Calculated properties

LDA run on LaY3O6 (space group Cm) finished: hole mass (harmonic mean over directions) = 1.049 m_e
r2SCAN run on NbW4Mo (space group Amm2), (010) surface, 6.3 Å film finished: computed band gap = 0.00 eV
r2SCAN+SOC run on La3Bi7 (space group Cmmm), (010) surface, 13.1 Å film finished: density of states within about 0.2 eV of the Fermi level = 0.621 states/eV per atom
HSEsol run on Ti2Ag (space group I4/mmm) finished: density of states within about 0.4 eV of the Fermi level = 0.417 states/eV per atom
PET-OMAD-S (machine-learned potential) run on Ti3Cu2Al4 (space group C2/m), (001) facet, slab thickness = 13.5 Å finished: surface energy = 1.74 J/m²
r2SCAN+SOC run on MgZr2In (space group P4/mmm), Zn_Mg, on 1 of 8 sublattice sites (remark: doubtful: it includes the strain energy of another functional's geometry) finished: substitution energy = -0.32 eV
MEAM (force field) run on Co2Pt (space group I4/mmm), (110) facet, slab thickness = 7.4 Å finished: surface energy = 2.28 J/m²
HSE06 run on Ru5Pt3 (space group Cmm2), V_Ru^0 (next to 4 Pt and 8 Ru), cell size N_atoms = 32 finished: density of states within about 0.4 eV of the Fermi level = 0.888 states/eV per atom
HSE06 run on Fe3Al2B2 (space group Cmmm), (100) facet, slab thickness = 5.8 Å finished: density of states within about 0.2 eV of the Fermi level = 0.282 states/eV per atom, spin polarisation near the Fermi level = -3.85 %, largest spin moment on one atom = 2.846 μB
r2SCAN+D3(BJ) run on Au4SiO4 (space group P4_2/n) (remark: doubtful: it includes the strain energy of another functional's geometry) finished: formation energy = -0.78 eV per atom
HSE06 run on CoCu (space group R-3m), (11-20) facet, slab thickness = 7.4 Å finished: density of states within about 0.2 eV of the Fermi level = 0.253 states/eV per atom, spin polarisation near the Fermi level = 7.41 %, largest spin moment on one atom = 2.172 μB
PET-OMAD-S (machine-learned potential) run on Nb2GaC MAX phase, Al_Ga, on 1 of 8 sublattice sites finished: substitution energy = 0.16 eV
r2SCAN run on Ba2UCuO6 (space group I4/m), (100) facet, slab thickness = 11.4 Å finished: net magnetic moment = 0.10 μB per atom
HISS+SOC run on Bi2Se2Te (space group Immm) finished: computed smallest direct gap = 0.570 eV [expt.: Bi2Se2Te (alloy, R-3m): band gap = 0.25 eV (ARPES at 10-80 K)]
r2SCAN run on BaMgAg (space group Pnma), (001) surface, 4.5 Å film finished: surface energy = 0.49 J/m²
r2SCAN run on YCuOSe (space group P4/nmm) finished: volume = 16.4 Å³ per atom